Simulation summary

ordered Zr₀.₅Hf₀.₅O₂ (P4̄m2) was studied in PBE0@PBE, where its calculated widest gap near the Fermi level equals 6.993 eV and its calculated gap between filled and empty levels equals 6.993 eV.

Within HSE06@PBE, ordered Cd₀.₇₅Hg₀.₂₅S₀.₂₅Te₀.₅Se₀.₂₅ (Cm) is found to have a calculated widest gap near the Fermi level of 0.819 eV and a calculated gap between filled and empty levels of 0.819 eV.

Neutral Sᵢ in CMg₂SSr (P3m1) (30-site supercell) was studied in LDA, where its calculated widest gap near the Fermi level equals 0.967 eV and its calculated gap between filled and empty levels equals 0.967 eV.

Within PBE+D3(BJ), a neutral Al vacancy (site 3 of 3) in GaAl3O6 (Cm) (30-atom cell) is found to have a calculated widest gap near the Fermi level of 3.796 eV and a calculated gap between filled and empty levels of 0.030 eV. In experiments on GaAl3O6 (alloy, R-3c), the band gap is 7.88 eV (film, XPS energy-loss onset).